Simulation summary

TiMnGaC [P-6m2], neutral vacant carbon site, pure-element reservoirs, 32-atom supercell by r2SCAN meta-GGA → E_f 1.64 eV
PtNiO2, (11-20) surface slab, roughly 7 angstroms thick, using the ordered phase's crystallographic axes by HSE06 hybrid DFT (remark: not the ground state; doubtful) → spin polarization around the Fermi energy 86.37 %
Sc2Cu3Ga [R-3m], silicon substitutional on gallium, site fraction 1/4 by HSE06 hybrid DFT → ΔE_sub -0.24 eV
ordered Mg0.25Cd0.75S [P-4m2] by vdW-DF2 → average volume per atom 26.8 Å^3/atom
Fe2NiPt [P4/mmm] by EAM (force field) → average volume per atom 11.7 Å^3/atom
GdFeO3-type bismuth manganite(001) slab, slab thickness = 10.8 Å by r²SCAN+rVV10 → ionisation energy 4.63 eV
Nb2Co3Ir3 [Fmmm] by DFT-LDA → DOS within ~0.4 eV of E_F 0.811 states/eV per atom
MgLa3Al, (001) surface slab, film thickness ca. 11 Å, Miller indices {110} in the underlying tetragonal lattice, Lu substitution at the outermost La positions by HSEsol → E_vac − E_F 3.51 eV
Rb2CuAuCl6 [I4/mmm] by DFT (PBEsol) (remark: doubtful) → calculated HOMO-LUMO gap 0.264 eV
Nb10CuRh [C2/m] by r2SCAN meta-GGA (remark: doubtful: the cell and its end members may not have kept one structure) → excess enthalpy over a mechanical mixture of Cmmm Nb5Rh and Cmmm Nb5Cu 2.692 meV/atom
Sc4Rh2CoZn [R-3m], La substituting for Sc (next to 1 Co, 4 Rh, 6 Sc and 3 Zn), 1 in 16 by optB88-vdW → DOS within ~0.4 eV of E_F 0.577 states/eV per atom
Au [Fm-3m] by r2SCAN meta-GGA → average volume per atom 17.5 Å^3/atom; vs experiment: volume 16.88 Å³/atom (293 K, diffraction)
ScZr2Fe [Pnma] by r²SCAN-L → DOS within ~0.4 eV of E_F 1.111 states/eV per atom
Ti4IrAu [P4/mmm], copper substitutional on iridium, site fraction 1/4 by r²SCAN+rVV10 → DOS within ~0.4 eV of E_F 0.547 states/eV per atom
AgF2 (silver difluoride) [I4/mcm], (101) facet, slab thickness = 6.1 Å by r²SCAN+SOC → E_vac − E_F 7.10 eV
CaZrMn4Si4 [P4/mmm], Al substituting for Si (site 2 of 2), 1 in 16 by r2SCAN meta-GGA → DOS within ~0.4 eV of E_F 0.489 states/eV per atom, net spin magnetic moment per cell 37.46 μ_B, maximum local spin moment 2.666 μ_B